Calculated properties

Calculations on orthorhombic Cu2GeS4Zn with r²SCAN yield an atomic volume of 18.5 Å3/atom. Calculations on ClO4Y3 in Cmcm, no. 63 with r²SCAN yield an atomic volume of 17.0 Å3/atom. With r²SCAN, we obtain for pyrochlore Ge2In2O7 an atomic volume of 10.5 Å3/atom. Experimentally, Ge2In2O7 (C2/m) has a volume of 12.73 Å³/atom (300 K, diffraction). Calculations on BaSr3Sn4O12 in Pm with r²SCAN yield an atomic volume of 13.5 Å3/atom. Calculations on pseudowollastonite-type BaGeO3 in C2/c with r²SCAN yield an atomic volume of 18.3 Å3/atom. Calculations on FeMnO6Y2 in P21/c, no. 14 with r²SCAN yield an atomic volume of 11.2 Å3/atom. With r2SCAN+rVV10, we obtain for ordered Cd0.25Zn0.75S in I-42m, no. 121 an atomic volume of 20.6 Å3/atom. Calculations on LaNbO3(TeO3) in P-1 with HSE06 yield an atomic volume of 14.5 Å3/atom. When it is measured, the volume is 14.45 Å³/atom (diffraction). Calculations on Al2O7SiSr2 in Cmm2, no. 35 with r²SCAN yield an atomic volume of 13.5 Å3/atom. With r2SCAN+rVV10, we obtain for Ti2Se3S3 in Pm an atomic volume of 20.4 Å3/atom. Calculations on Al9CaMn3 in C2/m, no. 12 with r²SCAN yield an atomic volume of 16.0 Å3/atom. With r²SCAN, we obtain for InPtY in P-62m, no. 189 an atomic volume of 21.7 Å3/atom.